## HgCd4O5 (space group I4/m)
Boltzmann equation in r2SCAN results
r2SCAN average phonon linewidth-to-frequency ratio at 300 K: 10.5 %

## Ag2BiY5 (space group I4/mcm)
the Boltzmann equation for a metal (on r2SCAN's electron-phonon coupling, with PBEsol's spin-orbit correction) results
electron MFP at 300 K (r²SCAN, incl. SOC correction if any): 2.3 nm
intrinsic (phonon-limited) resistivity ρ_e-ph at T = 300 K (r²SCAN plus SOC correction, if any): 134.40 μΩ-cm
r2SCAN square-wire resistivity ρ (w = 8 nm, T = 300 K, any SOC correction included): 117.8 μΩ-cm
Drude relaxation time at 300 K: 8.8 fs
ρ_max/ρ_min over directions (r2SCAN, SOC-corrected where applicable): 1.66
phonon-limited resistivity at 300 K along the most conductive direction (r2SCAN, with any spin-orbit correction): 98.69 μΩ-cm

## Bi2FeGaO6 (space group P1)
r2SCAN+U results
density ρ: 7.96 g/cm3
decomposition energy (negative if stable): 24 meV atom⁻¹

## CoF6Pt (space group R-3)
HSE06 results
calculated smallest direct gap: 3.30 eV

## Li2O11Ta4 (space group R-3c), (10-11) slab
r2SCAN results
surface energy σ: 1.19 J/m^2

## Ca2O4Si (space group Fd-3m)
HSE06 results
net spin moment: 0.00 μB/atom

## MgSe (space group F-43m), temperature: 300, grain: 20
Boltzmann equation in PET-MAD, on a structure that the potential relaxed and DFT didn't results
average lattice thermal conductivity at 300 K for a grain size of 20 nm (BTE, machine-learning potential): 5.47 W/(m K)

## B3 OZn
Boltzmann equation in r2SCAN results
proportion of κ_L due to wave-like phonon tunnelling at 300 K (Boltzmann equation, r2SCAN): 1.00 %
κ_L,max/κ_L,min at 300 K (r2SCAN, BTE): 1.00
minimum principal component of κ_ph(300 K) from the BTE at the r²SCAN level: 52.96 W/(m K)
average phonon broadening relative to mode frequency at 300 K from the BTE with the r2SCAN functional: 0.70 %
r²SCAN-calculated mean κ_ph at 300 K: 52.96 W/(m K)
experiment: OZn (P63mc): thermal conductivity = 54 W/(m K) (300 K, handbook value)

## Mn2O6Pb (space group P-31m), temperature: 300, mass of: Pb, mass: 55.0
Boltzmann equation in r2SCAN+U, with Pb's mass set to 55 results
remark: without scattering by spins
average lattice thermal conductivity at 300 K (BTE, r2SCAN+U) with the atomic mass of one element changed: 23.55 W/(m K)
lattice thermal conductivity along the most conductive direction at 300 K from the Boltzmann transport equation (r2SCAN+U, atomic mass of one element changed): 25.88 W/(m K)
lowest directional κ_L at 300 K (r2SCAN+U, phonon BTE, one element's mass altered): 18.89 W/(m K)
max/min anisotropy of κ_lat at 300 K from the r2SCAN+U phonon BTE with mass substitution on one element: 1.37
isotopically pure κ_lat at 300 K (orientational average, phonon BTE, r²SCAN+U, mass substitution on one element): 23.59 W/(m K)
a-axis lattice thermal conductivity at 300 K (BTE, r2SCAN+U, atomic mass of one element modified): 25.88 W/(m K)

## Ca2Au6Ge3 (space group P-62m)
r2SCAN results
ΔH_f: -0.45 eV per atom

## HfNi2Al5 (space group I4/mmm), (101) surface, no spin
r2SCAN+rVV10 results
surface energy σ: 2.05 J/m^2

## CoCu2Sc8 (space group C2/m)
r2SCAN results
B_0: 71 GPa

## AgCu4Zr (space group F-43m)
r2SCAN results
net spin moment: 0.00 μB/atom

## B6O18ScSr6Y (space group R-3)
r2SCAN results
max. principal κ_L (300 K, BTE, r2SCAN): 1.77 W/(m K)

## CdDyGa (space group P-62m)
Meep, on r2SCAN results
365 nm extinction ratio as a wire-grid polarizer: 29.8 dB
optical transmission through the wire-grid polarizer (WGP) at 365 nm: 67 %

## Ac2Cu (space group Pnma)
r2SCAN+rVV10 results
average volume per atom: 33.7 Å³ per atom

## Al2Ge2Tb (space group P-3m1)
r2SCAN+rVV10 results
B_0: 81 GPa

## ordered Mg0.6Hg0.4Se (space group I-4m2)
r2SCAN results
average volume per atom: 27.5 Å³ per atom

## perovskite CaHfO3
r2SCAN results
density ρ: 6.98 g/cm3
decomposition energy (negative if stable): -38 meV atom⁻¹
cohesion energy: 7.05 eV per atom

## ScTc (space group Pmma)
r2SCAN results
principal plasma energy ratio ħω_p,mid/ħω_p,max: 0.79
integrated solar absorptance A_sol of an optically flat surface: 33 %
visible light transmittance of a film 200 nm thick: 0.00 %
localised surface plasmon Q factor (−ε_1/ε_2) for 555 nm light: 0.07
optical reflectance for 555 nm light: 47 %
difference in %R between polarizations (λ = 555 nm): 3 points

## AgHg2AlTe4 (space group I-42m)
Boltzmann equation in r2SCAN results
proportion of κ_L due to wave-like phonon tunnelling at 300 K (Boltzmann equation, r2SCAN): 12.75 %
κ_L,max/κ_L,min at 300 K (r2SCAN, BTE): 1.13
minimum principal component of κ_ph(300 K) from the BTE at the r²SCAN level: 0.63 W/(m K)
average phonon broadening relative to mode frequency at 300 K from the BTE with the r2SCAN functional: 7.18 %
r2SCAN BTE lattice thermal conductivity at 300 K, averaged over x, y and z: 0.68 W/(m K)
mean phonon thermal conductivity κ_ph at 300 K and 20 nm grain size calculated with the r2SCAN functional: 0.323 W/(m K)

## N3SrW (space group P2_1/c)
DD-RSH-CAM with spin-orbit coupling results
calculated VBM–CBM gap: 1.82 eV

## B4Mn (space group P2_1/c), gap: HSE06, wavelength: 365, period: 100, width: 30, height: 150
r2SCAN, with independent particles results
real part of the film's complex refractive index at 365 nm: 3.32
k_film(365 nm): 2.37

## O4Sn2Ti (space group P4_2/mbc), (100) slab
r2SCAN+U results
surface energy σ: 0.30 J/m^2